Simulation summary

Hg3MgS4 (Amm2) (+1.2% shear, axes [001] and [010]) was studied in BEEF-vdW, where its energy relative to the unstrained structure equals 0.265 meV atom⁻¹ and its shear stress τ equals 0.266 GPa.
Within DFT-r2SCAN, V11Fe (Immm) is found to have a volume per atom of 13 A^3/atom.
Hg2MgSTe2 (I-4m2) ((110) in-plane biaxial strain of +0.5%) was studied in B3PW91, where its calculated smallest direct gap equals 1.258 eV.
Within revTPSS, Li2LaYS4 (I-4m2) (remark: doubtful: it includes the strain energy of another functional's geometry) is found to have a heat of formation of -1.9 eV atom⁻¹.
Within DFT-HSE06, CaLaIrZn (Amm2) (-0.75% uniaxial strain along [001]) is found to have a volume per atom of 25 A^3/atom.
Within PET-OMat-S (machine-learned potential), Cd4SnTe5 (R-3m) is found to have a volume per atom of 30 A^3/atom.
Within rev-vdW-DF2, AlS (Cmcm) (on the lattice of GaS) is found to have a mean nearest-neighbour (NN) spacing of 2.328 Å and a ⟨d⟩ from the Al site to its 4 NNs of 2.392 Å.
Co2TiCu2 (R-3m) was studied in SevenNet-0 (machine-learned potential) (remark: without LO-TO splitting), where its maximum zone-center phonon frequency (no LO-TO splitting) equals 233 cm-1.
Within LAK, thallium lead triiodide (Cmcm) (remark: doubtful) is found to have a directional harmonic mean hole mass ⟨1/m_h*⟩⁻¹ of 0.763 m_e.
Within DFT-PBEsol, TaCu4Al5 (P4/mmm) is found to have a heat of formation of -0.2 eV atom⁻¹.
W3OsS4 (P-1) was studied in GAM (remark: doubtful: it includes the strain energy of another functional's geometry), where its heat of formation equals 0.3 eV atom⁻¹.
Pr2Fe2O3Se2 (I4/mmm) ((001) in-plane biaxial strain of -3%) was studied in DFT-HSE06, where its largest on-site spin moment equals 3.221 μ_B.
TaWIr3Co3 (Amm2) was studied in DFT-PBEsol, where its volume per atom equals 13 A^3/atom.
FeV2S6 (C2/m) was studied in r2SCAN+D3(BJ), where its a-axis lattice constant equals 14.83 Å, its cell parameter along the b axis equals 3.182 Å, its unit-cell parameter c equals 6.877 Å, its D_calc equals 3.829 g/cc, its mean nearest-neighbour (NN) spacing equals 2.252 Å and its conventional unit-cell parameter β equals 110.7 deg.
Within LAK, Ba2Pt4GeSb3 (P-4m2) (remark: doubtful) is found to have a DOS within ~0.2 eV of E_F of 0.513 states/eV per atom.
hafnium titanate (Pc) was studied in DFT-PBEsol, where its heat of formation equals -3.4 eV atom⁻¹. Experiment gives HfTiO4 (orthorhombic alpha-PbO2 type, disordered, Pbcn) a formation enthalpy of -2034 kJ/mol, or -3.513 eV/atom (powder, 298 K, oxide-melt solution calorimetry with tabulated oxide enthalpies).
Within DFT-PBEsol, SbGaBr6 (R-3) is found to have an electron effective mass m* of 1.20 m_e.
NbPt5Zn2 (I4/mmm) was studied in PBEsol+DMFT, where its largest lasting magnetic moment of any d shell in the paramagnetic regime equals 0.084 μ_B, its max. d-shell μ_inst equals 1.707 μ_B and its ratio of the quasiparticle effective mass to the band mass equals 1.036.
Within DFT-HSE06, LuGaO3 (Pm-3m) is found to have a calculated smallest direct gap of 5.425 eV and a directional harmonic mean hole mass ⟨1/m_h*⟩⁻¹ of 0.772 m_e.
InCrGaF6 (C2) was studied in DFT-PBEsol, where its volume per atom equals 16 A^3/atom.
Ti2InGe (P4/mmm) was studied in DFT-PBEsol, where its minimum optical phonon frequency ω_min at the Γ point (imaginary modes negative) equals 98.88 cm-1.
Zr3Pt2Se10 (C2/m) was studied in PET-OMat-S (machine-learned potential) (remark: doubtful: it includes the strain energy of another functional's geometry), where its heat of formation equals -0.9 eV atom⁻¹.
Ba2MnN3 (P-1) was studied in PET-OMat-S (machine-learned potential), where its volume per atom equals 18 A^3/atom.
CaYLi2Sn2 (P-3m1) was studied in DFT-r2SCAN, where its heat of formation equals -0.7 eV atom⁻¹.